Computed values

At the PBEsol level, tetragonal Mn2AgSnS4 in I-42m shows a net magnetic moment of 0.00 μB per atom. At the PBEsol level, tetragonal UPt2Si2 in P4/nmm shows a net magnetic moment of 0.40 μB per atom. At the LDA level, rhombohedral Y2MnZrS6 in R3 shows a net magnetic moment of 0.50 μB per atom. At the PBEsol+D3(BJ) level, orthorhombic H4CuO2Cl2 in Pmna (pressurized to 7.5 GPa) shows a net magnetic moment of 0.11 μB per atom. According to PBEsol, monoclinic Fe7Ni3 in C2/m (uniaxial strain ε = +1% along [001]) has a net magnetic moment of 1.79 μB per atom. In the lab, unstrained Fe0.7Ni0.3 (alloy) shows a saturation moment per atom of 2.272 μB (2 K, mean moment, mainly bcc with minor fcc before annealing). According to LDA, cubic CrIr3 in Pm-3m (uniaxially strained by +1.5% along [111], zero transverse strain) has a net magnetic moment of 0.26 μB per atom. At the PBEsol level, tetragonal TiCu2Al in P4/mmm shows a net magnetic moment of 0.17 μB per atom. At the BEEF-vdW level, BaEuIrZn6 in P3m1 shows a net magnetic moment of 0.78 μB per atom. According to r²SCAN, orthorhombic MnFe4Pt3 in Pmm2 (remark: not the ground state) has a net magnetic moment of 2.07 μB per atom. At the WC level, cubic Pt7Ni in Fm-3m shows a net magnetic moment of 0.24 μB per atom. According to PBEsol, Cr2Ru3Rh3Hg4 in Pmmm (remark: doubtful) has a net magnetic moment of 0.24 μB per atom. According to Hartree-Fock, monoclinic LuCoGaO4 in Cm (pressurized to 12 GPa) has a net magnetic moment of 0.00 μB per atom. At the r²SCAN level, cubic MgFeIrSn in F-43m shows a net magnetic moment of 0.59 μB per atom. According to LDA (VWN), URuAl5 in P4/mmm (remark: not the ground state) has a net magnetic moment of 0.23 μB per atom. According to PBEsol, tetragonal CaCrMnP2 in I-4m2 has a net magnetic moment of 0.61 μB per atom. According to PBEsol, hexagonal Eu2AgAuAs2 in P-6m2 (uniaxial strain ε = +1% along [1-100]) has a net magnetic moment of 2.33 μB per atom. According to PBEsol, tetragonal Mn2FeAl3 in P4/mmm (-2% isotropic strain within the (001) plane) has a net magnetic moment of 0.00 μB per atom. At the r²SCAN level, cubic CrGa in Pm-3m (uniaxial strain ε = +1.6% along [111]) shows a net magnetic moment of 0.00 μB per atom. At the PBEsol level, tetragonal BaLaMn2S5 in P4/mmm (+0.75% isotropic strain within the (001) plane) shows a net magnetic moment of 0.95 μB per atom. According to PBEsol, cubic Re7Fe in Fm-3m (lattice fixed to that of Mn7Fe) has a net magnetic moment of 0.00 μB per atom. According to r²SCAN, orthorhombic KCr2F7 in Cmmm (lattice fixed to that of KTi2F7) has a net magnetic moment of 0.60 μB per atom. According to PBEsol, cubic LaMn7O12 in Im-3 (pressurized to 6 GPa) has a net magnetic moment of 1.30 μB per atom. When LaMn7O12 (C2/m) is measured, the net moment is 0.2 μB/atom (a remanent moment, at a low temperature, by magnetisation measurements, on a polycrystal). At the SCAN+rVV10 level, tetragonal CuC4N6 in P42/mnm shows a net magnetic moment of 0.09 μB per atom. At the LDA level, tetragonal CrRh2Pb in I4/mmm (+2% isotropic strain within the (001) plane) shows a net magnetic moment of 0.00 μB per atom. According to PBEsol, cubic MnTcF6 in Fm-3m (↑↓↑↓ spin stacking of (111) planes) has a net magnetic moment of 0.00 μB per atom. According to PBEsol, monoclinic VCo3Pd2 in C2/m (lattice fixed to that of VCo3Ni2) has a net magnetic moment of 0.04 μB per atom. According to HSE06, rhombohedral Zn2V3MnO8 in R-3m ((0001) biaxial strain, ε_∥ = +1.5%, ε_⊥ = 0) has a net magnetic moment of 0.71 μB per atom. At the HSEsol level, rhombohedral CoPtCu5 in R3m shows a net magnetic moment of 0.30 μB per atom. At the WC level, Fe2CoGe in F-43m (+2% biaxial strain in the (110) plane, other dimensions held) shows a net magnetic moment of 1.28 μB per atom. In the lab, unstrained Fe2CoGe (F-43m) shows a saturation moment per atom of 1.35 μB (polycrystal, 5 K, SQUID magnetometry at 5 T). At the PBEsol level, cubic Eu2AuGe in Fm-3m (+0.75% [001]/[110] shear strain) shows a net magnetic moment of 3.35 μB per atom. At the PBEsol level, rhombohedral TlPrS2 in R-3m (lattice fixed to that of KPrS2) shows a net magnetic moment of 0.50 μB per atom. According to r²SCAN, hexagonal H4MnNBr3 in P63 (remark: not the ground state) has a net magnetic moment of 0.56 μB per atom.